| Formula | Symmetry | Functional | Remark | Result | experiment |
|---|---|---|---|---|---|
| Sr2InTiS5 | Cmc21 | DFT-r2SCAN | - | gap slope with pressure -19.2 meV/GPa; theoretical gap slope with log volume 0.93 eV; theoretical least direct gap slope with log volume 0.94 eV; log moment slope with log volume 0.21; hydrostatic bulk modulus 48.6 GPa | - |
| K5Y2Si4O13F | P21/m | DFT-r2SCAN | - | gap slope with pressure 67.6 meV/GPa; theoretical gap slope with log volume -4.43 eV; theoretical least direct gap slope with log volume -4.60 eV; hydrostatic bulk modulus 65.5 GPa | - |
| monoclinic K₃GeSe₃ | C2/m | r²SCAN+rVV10 | - | gap slope with pressure 30.2 meV/GPa; theoretical gap slope with log volume -0.63 eV; theoretical least direct gap slope with log volume -0.81 eV; hydrostatic bulk modulus 21.0 GPa | - |
| monoclinic V₄O₃F₉ | C2 | r²SCAN+U | - | gap slope with pressure 29.6 meV/GPa; theoretical gap slope with log volume -0.74 eV; theoretical least direct gap slope with log volume -0.60 eV; log moment slope with log volume 0.05; hydrostatic bulk modulus 25.1 GPa | - |
| C4H12Cu3Mo2N2O10 | P-1 | r²SCAN+U+rVV10 | - | gap slope with pressure -42.1 meV/GPa; theoretical gap slope with log volume 2.17 eV; theoretical least direct gap slope with log volume 2.26 eV; log moment slope with log volume 0.05; hydrostatic bulk modulus 51.4 GPa | - |
| CeB2O4F | Pbca | r²SCAN+U | - | gap slope with pressure -8.7 meV/GPa; theoretical gap slope with log volume 0.74 eV; theoretical least direct gap slope with log volume 0.67 eV; log moment slope with log volume 0.03; hydrostatic bulk modulus 85.2 GPa | - |
| orthorhombic Sr₂ZnP₂ | Ibam | r²SCAN+rVV10 | - | gap slope with pressure -19.9 meV/GPa; theoretical gap slope with log volume 1.11 eV; theoretical least direct gap slope with log volume 1.17 eV; hydrostatic bulk modulus 56.1 GPa | - |
| monoclinic BaMo₂O₄(PO₄)₂ | P2₁/c | DFT-r2SCAN | - | gap slope with pressure 54.3 meV/GPa; theoretical gap slope with log volume -3.17 eV; theoretical least direct gap slope with log volume -2.94 eV; hydrostatic bulk modulus 58.5 GPa | - |
| triclinic C₇H₁₄N₄O₅S | P1 | r²SCAN+rVV10 | - | gap slope with pressure -28.0 meV/GPa; theoretical gap slope with log volume 0.65 eV; theoretical least direct gap slope with log volume 0.51 eV; hydrostatic bulk modulus 23.2 GPa | - |
| Ca4AsPO | I4mm | DFT-r2SCAN | - | gap slope with pressure -30.3 meV/GPa; theoretical gap slope with log volume 1.91 eV; theoretical least direct gap slope with log volume 1.20 eV; hydrostatic bulk modulus 63.0 GPa | - |
| monoclinic C₆H₁₃Cl₂Fe₂NO₁₁ | Cc | r²SCAN+U+rVV10 | - | gap slope with pressure -28.5 meV/GPa; theoretical gap slope with log volume 0.53 eV; theoretical least direct gap slope with log volume 0.51 eV; log moment slope with log volume 0.02; hydrostatic bulk modulus 18.7 GPa | - |
| monoclinic K₃La₂BiS₆ | C2/m | r²SCAN+rVV10 | - | gap slope with pressure -46.7 meV/GPa; theoretical gap slope with log volume 1.99 eV; theoretical least direct gap slope with log volume 1.69 eV; hydrostatic bulk modulus 42.5 GPa | - |
| rhombohedral BaSrSeS | R3m | r²SCAN+rVV10 | - | gap slope with pressure -41.0 meV/GPa; theoretical gap slope with log volume 1.91 eV; theoretical least direct gap slope with log volume 1.96 eV; hydrostatic bulk modulus 46.5 GPa | - |
| M'-type YbTaO₄ | - | DFT-r2SCAN | - | gap slope with pressure 8.9 meV/GPa; theoretical gap slope with log volume -1.32 eV; theoretical least direct gap slope with log volume -1.24 eV; log moment slope with log volume 0.01; hydrostatic bulk modulus 148 GPa | - |
| NiGeS3 | C2/m | r²SCAN+rVV10 | - | gap slope with pressure -58.9 meV/GPa; theoretical gap slope with log volume 1.30 eV; theoretical least direct gap slope with log volume 0.40 eV; hydrostatic bulk modulus 22.0 GPa | - |
| trigonal AgZnAlF₆ | P-31c | DFT-r2SCAN | - | gap slope with pressure -53.0 meV/GPa; theoretical gap slope with log volume 2.74 eV; theoretical least direct gap slope with log volume 2.74 eV; hydrostatic bulk modulus 51.6 GPa | - |
| monoclinic BaMnB₂O₅ | P2₁/c | r²SCAN+U | - | gap slope with pressure 16.3 meV/GPa; theoretical gap slope with log volume -1.20 eV; theoretical least direct gap slope with log volume -1.26 eV; log moment slope with log volume 0.05; hydrostatic bulk modulus 73.7 GPa | - |
| Co2FeF6 | P42/mnm | r²SCAN+U | - | gap slope with pressure -7.9 meV/GPa; theoretical gap slope with log volume 0.90 eV; theoretical least direct gap slope with log volume 0.88 eV; log moment slope with log volume 0.06; hydrostatic bulk modulus 114 GPa | - |
| szomolnokite (FeSO₄·H₂O) | - | r²SCAN+U | - | gap slope with pressure -13.4 meV/GPa; theoretical gap slope with log volume 0.63 eV; theoretical least direct gap slope with log volume 0.68 eV; log moment slope with log volume 0.01; hydrostatic bulk modulus 46.9 GPa | bulk modulus 45.2 GPa (high-pressure XRD) |
| triclinic Ag₃FeF₈ | P1 | r²SCAN+U | - | gap slope with pressure -92.9 meV/GPa; theoretical gap slope with log volume 2.63 eV; theoretical least direct gap slope with log volume 1.99 eV; log moment slope with log volume 0.14; hydrostatic bulk modulus 28.3 GPa | - |
| orthorhombic CrF₅ | Pbcm | r²SCAN+U+rVV10 | - | gap slope with pressure -15.6 meV/GPa; theoretical gap slope with log volume 0.26 eV; theoretical least direct gap slope with log volume 0.25 eV; log moment slope with log volume 0.03; hydrostatic bulk modulus 16.5 GPa | - |
| Ge2O3(SO4) | Pmn21 | r²SCAN+rVV10 | - | gap slope with pressure 20.7 meV/GPa; theoretical gap slope with log volume -0.29 eV; theoretical least direct gap slope with log volume 0.78 eV; hydrostatic bulk modulus 14.0 GPa | - |
| monoclinic Ca₄HoO(BO₃)₃ | Cm | DFT-r2SCAN | 4f levels left out | gap slope with pressure 52.5 meV/GPa; theoretical gap slope with log volume -5.83 eV; theoretical least direct gap slope with log volume -5.83 eV; hydrostatic bulk modulus 111 GPa | - |
| orthorhombic BiCuO₂ | Immm | DFT-r2SCAN | - | gap slope with pressure -21.1 meV/GPa; theoretical gap slope with log volume 1.56 eV; theoretical least direct gap slope with log volume 1.53 eV; hydrostatic bulk modulus 73.8 GPa | - |
| hexagonal C₉H₉BN₆O₃ | P6₃/m | r²SCAN+rVV10 | - | gap slope with pressure -116 meV/GPa; theoretical gap slope with log volume 1.76 eV; theoretical least direct gap slope with log volume 1.76 eV; hydrostatic bulk modulus 15.2 GPa | - |
| rhombohedral SrBi₂PdO₆ | R3 | DFT-r2SCAN | - | gap slope with pressure 2.3 meV/GPa; theoretical gap slope with log volume -0.21 eV; theoretical least direct gap slope with log volume -1.29 eV; hydrostatic bulk modulus 91.1 GPa | - |
| monoclinic Ba₂GeP₂ | P2₁/c | r²SCAN+rVV10 | - | gap slope with pressure -8.5 meV/GPa; theoretical gap slope with log volume 0.36 eV; theoretical least direct gap slope with log volume 0.44 eV; hydrostatic bulk modulus 41.9 GPa | - |
| orthorhombic NaP₅ | Pnma | DFT-r2SCAN | - | gap slope with pressure -47.6 meV/GPa; theoretical gap slope with log volume 1.80 eV; theoretical least direct gap slope with log volume 1.93 eV; hydrostatic bulk modulus 37.9 GPa | - |
| ethylene glycol (C₂H₆O₂) | - | r²SCAN+rVV10 | - | gap slope with pressure 172 meV/GPa; theoretical gap slope with log volume -2.19 eV; theoretical least direct gap slope with log volume -1.84 eV; hydrostatic bulk modulus 12.8 GPa | - |
| triclinic SrLa₃Ti₄O₁₂ | P1 | r²SCAN+U | - | gap slope with pressure -25.7 meV/GPa; theoretical gap slope with log volume 4.26 eV; theoretical least direct gap slope with log volume 3.44 eV; log moment slope with log volume 0.63; hydrostatic bulk modulus 166 GPa | - |
| monoclinic C₁₁H₁₈N₄S₃ | P2₁ | r²SCAN+rVV10 | - | gap slope with pressure -92.1 meV/GPa; theoretical gap slope with log volume 1.00 eV; theoretical least direct gap slope with log volume 0.06 eV; hydrostatic bulk modulus 10.8 GPa | - |
| monoclinic NiB₂O₄ | C2/c | r²SCAN+U | - | gap slope with pressure 21.4 meV/GPa; theoretical gap slope with log volume -4.44 eV; theoretical least direct gap slope with log volume -4.53 eV; log moment slope with log volume -0.02; hydrostatic bulk modulus 207 GPa | - |